Simulation summary

crystal, symmetry, system, experiment, functional, remark, result
SnGe2C, "P3m1, no. 156", -, -, r2SCAN+rVV10, -, N(E) within ~0.2 eV of EF 0.381 states/eV per atom; average Fermi velocity 7.041 10⁵ m/s
In2NSb, "R3m, no. 160", +1.5% uniaxial strain along [11-20], -, GGA-PBEsol, -, atomic volume 23.6 Å³ per atom
SiO2, "Ima2, no. 46", -, "SiO2 (P42/mnm): optical gap = 8.75 eV (single crystal, 290 K, optical absorption threshold)", HSE06@PBE, -, calculated minimum direct band gap 7.713 eV
NiRuSi2, "P2_1, no. 4", -1.6% uniaxial strain along [001], -, GGA-PBEsol, -, strain energy Es 2.636 meV per atom; σ_uniaxial (tensile > 0) -4.375 GPa
MoCrN2, "Pmm2, no. 25", -, -, GGA-PBEsol, -, crystal density 8.189 g/cm3; average nearest-neighbour interatomic distance 2.075 angstrom; cell length a 2.708 angstrom; length of lattice vector b 2.767 angstrom; c-axis length 4.762 angstrom; mean bond length between the Cr site and its 6 nearest neighbours 2.064 angstrom
Cs2PbSnI6, Pmc21, +0.75% biaxial strain in the (001) plane, "Cs2PbSnI6 (alloy, Pnma): band gap = 1.35 eV (film, optical absorption onset)", HSE06@PBE, "doubtful: the k-points may have missed a band edge, or a crossing of bands", calculated band gap 2.68 eV
TiGeO4, "Cmmm, no. 65", on the lattice of SnGeO4, -, HSE, -, calculated band gap 2.48 eV
NaLaS2, I41/amd, started as Fdd2, -, PBE+D3, -, calculated band gap 2.42 eV
AlGaSc2N4, "R3m, no. 160", -, -, DFT-LDA, -, electron band mass 0.35 m₀
Pd5Ca, "P6/mmm, no. 191", -, -, GGA-PBEsol, -, N(E) within ~0.2 eV of EF 0.859 states/eV per atom; GH 60.93 GPa; modulus of elasticity (Hill average) 159.3 GPa; second-order elastic constant C11 206.2 GPa; second-order elastic constant C12 94.47 GPa; second-order elastic constant C13 94.35 GPa
MoTe4Br, "P-1, no. 2", -, -, GGA-PBE, doubtful, hole conductivity effective mass (directional harmonic mean) 0.898 m₀
TiSiTe, -, "sheet, on the lattice of ZrSiTe", -, r²SCAN, -, N(E) within ~0.2 eV of EF 0.356 states/eV per atom
WCuN2, "P6_3/mmc, no. 194", -, -, GGA-PBEsol, -, atomic volume 9.7 Å³ per atom
RuVSi, "F-43m, no. 216", -, -, GGA-PBEsol, -, crystal density 6.573 g/cm3; average nearest-neighbour interatomic distance 2.454 angstrom; cell length a 5.667 angstrom; mean bond length between the Ru site and its 8 nearest neighbours 2.454 angstrom
ZrZn3, Pm-3m, -, -, GGA-PBEsol, -, min. optical phonon freq. at Γ (imag. as negative) 114.6 cm^-1
B4 ZnO, -, -1.6% biaxial strain in the (0001) plane, unstrained ZnO (P63mc): volume = 11.80 Å³/atom (diffraction), Tersoff (force field), -, atomic volume 11.6 Å³ per atom